Simulation summary

formula  space group  system  theory  remark  calculated E_gap [eV]  experiment
Ca4Sn6AlZn  P1, #1  -  HSE06  -  0.00  -
ordered BaTe0.25Se0.75  R-3m, #166  -  RS-DDH  -  2.86  -
LaMoN3  Ama2, #40  -  WC  -  0.87  -
Mg3Hg3Se5Te  P3m1, #156  -  vdW-DF3-opt1  -  0.00  -
RbKLiP  P63mc, #186  -  HSE06  -  0.75  -
Zr2AuAg  I4/mmm, #139  on the lattice of Zr2AuZn  HSE12  -  0.00  -
Zn3CdO4  Pm-3m  -  HSEsol  -  0.94  Zn3CdO4 (alloy, P63mc): band gap 2.46 eV (film, near-band-edge luminescence)
BaPbTe2  R-3m, #166  -  r²SCAN  -  2.02  -
Cu2ZnGeTe2S2  Fmm2, #42  -  HSE06  doubtful  0.66  -
SiBr2Cl  C2/m, #12  at 2 GPa  DD-r2SCANH  -  6.81  -
tetragonal ZrOS  P4/nmm  -  MN15  -  3.30  -
HfRu2Cd  P4/mmm  -  HSE06  -  0.00  -